Computed values

| crystal | symmetry | case | measured | theory | remark | result |
|---|---|---|---|---|---|---|
| Ti4TaCo3 | P4/mmm | +1.6% uniaxial strain along [110] | - | optB86b-vdW | - | electronic density of states near the Fermi level (within about 0.2 eV) 1.036 states/eV per atom; strain energy 1.371 meV per atom; uniaxial stress σ (positive in tension) 2.149 GPa |
| 2H-SnS2 | P-3m1, trigonal | (10-10) in-plane biaxial strain of +1.6%, no out-of-plane cell relaxation | unstrained SnS2 (P-3m1): smallest direct gap = 2.88 eV (optical measurement) | r2SCANh | - | computed minimum direct band gap 2.795 eV |
| V2TiWS8 | Pmm2 | - | - | r2SCAN+D3(BJ) | - | cell volume per atom 17.9 Å³/atom |
| CsNaS | P-6m2 | - | CsNaS (P4/nmm): volume = 30.43 Å³/atom (diffraction) | r2SCAN+D3(BJ) | - | cell volume per atom 31.8 Å³/atom |
| LiInO2 | P3m1 | - | - | DFT (PBEsol) | - | static dielectric constant ε0 11.3 |
| Mg3BN3 | P4/mmm | -1% uniaxial strain along [001] | - | PET-OMAD-S (machine-learned potential) | without LO-TO splitting | highest optical phonon frequency at Γ 1748 1/cm |
| CuGaSTe | I212121 | - | - | DFT (PBEsol) | - | heat of formation -0.37 eV atom⁻¹ |
| OsO4 | I-42m | at 6 GPa | OsO4 (C2) at ambient pressure: volume = 16.43 Å³/atom (diffraction) | PET-OMat-S+D3(BJ) (machine-learned potential) | - | cell volume per atom 13.1 Å³/atom |
| InGaAl2Sb4 | P-4m2, tetragonal | - | - | DFT (PBEsol) | doubtful | electron effective mass m* 0.04 m_0 |
| HfSnO4 | I4_1/amd, tetragonal | - | - | DFT (PBEsol) | - | cell volume per atom 12.8 Å³/atom |
| Ti4FeCd | P4/mmm, tetragonal | - | - | SevenNet-0 (machine-learned potential) | - | cell volume per atom 16.4 Å³/atom |
| AgBTe2 | C2/m, monoclinic | - | - | hybrid DFT (HSE06) | - | computed VBM–CBM gap 0.00 eV |
| CaBi2ZrO6 | R3, rhombohedral | pressurized to 3 GPa | - | DFT (PBEsol) | - | cell volume per atom 14.3 Å³/atom |
| CsAuH3 | I4/mmm, tetragonal | - | - | optPBE-vdW | - | cell volume per atom 19.3 Å³/atom |
| Cu5Sn | R32 | - | - | DFT (r2SCAN) | - | ρ_calc 9.195 g/cm^3; mean nearest-neighbour (NN) spacing 2.603 Å; a-axis length 4.600 Å; lattice parameter c 12.90 Å; mean bond length between the Sn site and its 12 nearest neighbours 2.656 Å |
| MgHg4SSe4 | R3m, rhombohedral | - | - | DFT (PBEsol) | - | frequency of the lowest Γ-point optical mode (negative values denote imaginary frequencies) 16.78 1/cm |